Simulation summary

| crystal | space group | case | method | remark | result | lab value |
|---|---|---|---|---|---|---|
| NiPt | - | (100) slab, about 9 Å thick ({111} on the underlying cubic axes), with Ru for the outermost Pt | LDA | - | total magnetic moment per atom 0.5 μB/atom | - |
| stage-1 LiC6 | - | - | r²SCAN | - | average DOS within approximately ±0.2 eV of the Fermi level 0.149 states/eV per atom | - |
| (100)-oriented orthorhombic Ga2S3 surface | Imm2 | 3.6 Å film | PBEsol+D3 | - | conduction band minimum below the vacuum level 3.4 eV | - |
| TiPtSi2 | P21/m | - | PET-OMAD-S (machine-learned potential) | - | ΔEf -0.6 eV atom⁻¹ | - |
| chalcopyrite MgSiN2 | - | neutral N interstitial, 32-atom cell | GGA-PBEsol | - | total spin moment per cell 1 μ_B; largest atomic spin magnetic moment 0.396 μ_B | - |
| (11-20)-oriented rhombohedral Zr4C3N surface | R-3m | 5.0 Å film | LDA | doubtful: it includes the strain energy of another functional's geometry | γ_surf 3.7 J/m^2 | - |
| SnSiO4 | Cmmm | - | r²SCAN | - | maximum zone-centre phonon frequency ω_max of the modelled cell 858.3 cm^-1 | - |
| hexagonal Cu2SnBi | P-6m2 | neutral Bi on the Sn site, 32-atom cell | SCAN | - | average DOS within approximately ±0.4 eV of the Fermi level 0.357 states/eV per atom | - |
| trigonal WVS3Se | P3m1 | Bi incorporated on the Se sublattice, 1 in 4 | LDA | - | largest atomic spin magnetic moment 0.001 μ_B | - |
| rock-salt PbSe | Fm-3m | neutral Pb-on-Se antisite, 32-atom cell, Se-rich | PET-MAD-S 1.6 (machine-learned potential) | - | formation energy 4.0 eV | - |
| tetragonal MgCuAs | P4/nmm | - | GGA-PBEsol | - | a-axis lattice constant 3.953 angstrom; c lattice constant 6.245 angstrom | a = 3.95, c = 6.22 Å (Cu2Sb type) |
| LaRhGe3 | I4mm | (100) surface, 8.8 Å film | r²SCAN | - | work function φ 4.1 eV | - |
| (110)-oriented chalcopyrite ZnGeAs2 surface | - | 7.9 Å film | LDA | - | γ_surf 0.8 J/m^2 | - |
| 1T-TiTe2 | - | nanosheet, 1 layer | PBEsol+D3(BJ)-ATM | - | work function φ 4.7 eV | TiTe2 (1T-CdI2 type, P-3m1): work function = 5.5 eV ((001) face, very-low-energy electron diffraction) |
| triclinic BaSrCd4P4 | P-1 | Ge incorporated on the P sublattice (site 1 of 2), 1 in 12 | GGA-PBE | doubtful | total spin moment per cell 0.168 μ_B; largest atomic spin magnetic moment 0.091 μ_B | - |
| Ti3N2O3 | Cm | Nb substituting for Ti (site 5 of 6), 16.7% Nb | TPSS | doubtful | total spin moment per cell 0.356 μ_B; largest atomic spin magnetic moment 0.100 μ_B | - |
| ZnAl6 | R-3m | - | GGA-PBE | - | average DOS within approximately ±0.4 eV of the Fermi level 0.373 states/eV per atom | - |
| (110)-oriented zinc-blende SiC surface | - | 9.3 Å film, hydrogen-capped | GGA-PBEsol | - | theoretical E_gap 1.9 eV | bulk SiC (3C, F-43m): band gap = 2.2 eV (bulk) |
| InAl2GaAsPSb2 | Cm | - | GGA-PBEsol | - | compression modulus 60 GPa | - |
| trigonal InGaSeTe | P3m1 | nanosheet, 2 layers | PBE+D3(BJ) | - | hole conductivity effective mass (directional harmonic mean) 1.783 m_e | - |
| ZnO | Imm2 | neutral O vacancy, under -4.5% of biaxial strain in the (110) plane, 32-atom cell | GGA-PBEsol | - | theoretical largest energy gap near the Fermi level 1.923 eV; theoretical HOMO-LUMO gap 1.923 eV | undoped ZnO (phase not stated): band gap = 3.2 eV (near room temperature) |
| rhombohedral GeSe | - | nanosheet, 2 layers | GGA-PBE | doubtful | valence band maximum below the vacuum level 5.5 eV | GeSe (orthorhombic layered, Pnma): ionisation energy = 5.48 eV (XPS) |
| Nb2C | P-3m1 | B substituting for C, under -1% of biaxial strain in the (0001) plane, 1 in 9 | GGA-PBEsol | - | average DOS within approximately ±0.4 eV of the Fermi level 0.516 states/eV per atom | - |
| (111)-oriented L12 AlFe3 surface | Pm-3m | 10.4 Å film | LDA | doubtful: it includes the strain energy of another functional's geometry | γ_surf 2.5 J/m^2 | - |
| CrB-type ScSi | - | - | GGA-PBE | - | average DOS within approximately ±0.2 eV of the Fermi level 0.519 states/eV per atom; Fermi velocity averaged over the Fermi surface 4.301 10⁵ m/s | - |
| (110)-oriented cubic CdSe surface | Fm-3m | 8.0 Å film | RPBE | doubtful: it includes the strain energy of another functional's geometry | γ_surf 0.3 J/m^2 | - |
| Bi2O3 | R-3c | (0001) surface, 9.2 Å film | HSE06@PBE | - | valence band maximum below the vacuum level 4.9 eV | - |
| ZrSiC2 | P63mc | (10-10) surface, 8.8 Å film | HSE06@PBE | - | conduction band minimum below the vacuum level 3.4 eV | - |
| hexagonal MoSeTe | P63mc | nanosheet, 2 layers | PBE+D3(BJ) | doubtful | valence band maximum below the vacuum level 4.2 eV | - |
| monoclinic InGaB2N4 | Pm | - | GGA-PBE | - | mean electronic dielectric constant ε∞ 6.327 | - |
| GeBi2Te4 | R3m | sheet, 1 layer | rSCAN | doubtful | valence band maximum below the vacuum level 4.8 eV | - |
| monoclinic CdSnI4 | C2/m | - | rev-vdW-DF2 | - | ΔEf -0.8 eV atom⁻¹ | - |